At the HSE06@PBE level, a sheet of GaTe (-0.75% biaxial strain in its plane) shows a theoretical direct gap Eg,dir of 2.518 eV.
According to PBE, the aluminum tantalum vanadium oxide Al2TaVO8 [P2] has an E_f of -2.7 eV atom⁻¹.
According to PBE0@PBE, the rubidium platinum palladium carbide Rb4PtPdC4 [P-3m1] (+3% (0001) biaxial strain) has a theoretical direct gap Eg,dir of 2.902 eV.
According to GFN1-xTB (tight binding), Ag [Im-3m] has a V/N of 19 Å³ per atom. Experimentally, Ag (Fm-3m) has a volume of 17.06 Å³/atom (diffraction).
At the CHGNet 0.3.0 (machine-learned potential) level, ordered Mg0.5Zn0.5Te [P3m1] (+1.2% (0001) biaxial strain) shows a strain energy Es of 1.453 meV atom⁻¹ and a mean in-plane stress (negative in compression) of 0.600 GPa.
According to MACE-MPA-0 (machine-learned potential), the potassium scandium tin oxide KScSn2O6 [Amm2] has a V/N of 14 Å³ per atom.
At the PBE level, LuTaO4 [P21] (remark: doubtful) shows a harmonic mean of the directional hole effective masses of 2.196 m₀.
At the r2SCAN level, intermetallic Fe3CoNi8 [P2/m] (+1.5% [001] uniaxial strain) shows a net magnetic moment μ of 1.4 μB/atom.
At the PBEsol level, MgTiPBr [Pmm2] shows a ρ of 3.034 g cm⁻³, a ⟨dNN⟩ of 2.457 angstrom, a cell length a of 3.985 angstrom, a b-axis length of 4.275 angstrom, a unit-cell edge length c of 5.880 angstrom and a mean distance between the titanium site and the 4 closest atoms of 2.516 angstrom.
At the PBEsol level, ZnSiO3 [Cm] (remark: doubtful) shows a harmonic mean of the directional hole effective masses of 1.454 m₀.
According to PW91, a two-dimensional (2D) nanosheet of VHfS2Se2 (uniaxial strain of +2% parallel to the shortest primitive vector, no Poisson relaxation) has an average DOS within approximately ±0.2 eV of the Fermi level of 0.504 states/eV per atom, a spin polarization near EF of 80.34 % and a maximum local spin moment of 1.078 μB.
At the BLYP+D3 level, MgZn3O4 [Pmm2] (+0.75% biaxial strain in the (001) plane) shows a V/N of 13 Å³ per atom.
At the PBE level, AlInGa2Sb4 [Pm] (+1.6% biaxial strain in the (001) plane, other dimensions held) shows a theoretical bandgap energy of 0.0 eV.
At the PBE level, HfTi3Ge2Si6 [P2] shows a V/N of 15 Å³ per atom.
At the rev-vdW-DF2 level, ordered Sn0.5Ge0.5Te [P2_1/m] shows a theoretical bandgap energy of 0.2 eV.
At the PBE+D3(BJ) level, zinc-blende GaAs [F-43m] (at 3 GPa) shows a V/N of 22 Å³ per atom. As measured, GaAs (F-43m) at ambient pressure has a volume of 22.59 Å³/atom (diffraction).
According to PET-OMat-S (machine-learned potential), intermetallic PtPdFe2 [P4mm] has a bulk elastic modulus of 167 GPa.
According to PBE+U, the barium yttrium iron oxide BaYFe3O7 [Cmm2] has a net magnetic moment μ of 0.4 μB/atom.
At the optB88-vdW level, the molybdenum cobalt nickel silicide Mo2CoNiSi2 [R-3m] (uniaxial ε_[11-20] = +1.5%, ε⊥ = 0) shows an average DOS within approximately ±0.2 eV of the Fermi level of 0.643 states/eV per atom.
According to PBEsol, NiAlF5 [C2/m] (+1.6% biaxial strain in the (001) plane, other dimensions held) has a maximum local spin moment of 1.705 μB and a mean in-plane stress (negative in compression) of 4.266 GPa.
At the rVV10 level, LiAsBr4 [R-3m] shows a theoretical bandgap energy of 0.0 eV.
At the PBEsol level, ordered AlP0.25As0.75 [P-43m] (+2% [001] uniaxial strain) (remark: doubtful) shows a one-third of the trace of the high-frequency dielectric tensor of 9.277 and a mean long-wavelength refractive index of 3.046.
At the MACE-MPA-0 (machine-learned potential) level, intermetallic La2Au4AgSn [R-3m] shows a lowest optical phonon frequency at Γ (imaginary shown as negative) of 25.95 cm-1.
At the PBEsol level, Fe2AlB2 [Cmmm] shows a net magnetic moment μ of 0.5 μB/atom. As measured, it has a net moment of 0.48 μB/atom (at 2 K, by magnetometry, on a single crystal).